First-principles data

Within LDA, AgInPb2 (P-6m2, No. 187) is found to have a computed electronic band gap of 0.00 eV.
Within mBJ, MnAlF5 (Cmcm, No. 63) (treated as non-magnetic) is found to have a computed electronic band gap of 0.00 eV.
Within revTPSS, Ta6NbC7 (R-3m, No. 166) (at a pressure of 9 GPa) is found to have a computed electronic band gap of 0.00 eV.
GaP (gallium(III) phosphide) was studied in HSE06, where its computed electronic band gap equals 2.37 eV. Experimentally, it has a band gap of 2.25 eV (p-type).
MoSSe (P-6m2, No. 187) (at a pressure of 1 GPa) was studied in r2SCAN, where its computed electronic band gap equals 0.73 eV. In experiments on MoSSe (Janus 1H monolayer, P3m1), the optical gap is 1.75 eV (monolayer, 77 K, photoluminescence).
2H-tungsten telluride was studied in revPBE+SOC, where its computed electronic band gap equals 0.61 eV. In experiments on WTe2 (1T', 6-layer polytype), the band gap is 0.06 eV (quantum spin Hall monolayer on bilayer graphene/6H-SiC, scanning tunneling spectroscopy).
CdZn3S4 (Amm2, No. 38) was studied in PBEsol, where its computed electronic band gap equals 1.59 eV. In the lab, Cd0.25Zn0.75S (alloy, P63mc) shows a band gap of 3.2 eV (film, optical absorption).
YAl3N4 (C2/m, No. 12) was studied in PBEsol, where its computed electronic band gap equals 1.68 eV.
Within r²SCAN+rVV10, Mg10TlAs (Amm2, No. 38) (lattice parameters set to Mg10AlAs values) is found to have a computed electronic band gap of 0.00 eV.
Within PBE, 10H-zinc sulphide (+0.8% biaxial strain parallel to (0001)) is found to have a computed electronic band gap of 1.95 eV. Experimentally, unstrained ZnS (sphalerite, F-43m) has a band gap of 3.67 eV.
Within HSE06, a 2D slab of MoTe2 (molybdenum ditelluride) (ε_biax = +2.4% in plane) is found to have a computed electronic band gap of 1.30 eV.
Within LDA, cubic Laves phase MgCu2 (at a pressure of 15 GPa) is found to have a computed electronic band gap of 0.00 eV. As measured, MgCu2 (Fd-3m) at ambient pressure has a band gap of 0 eV (a metal, no gap).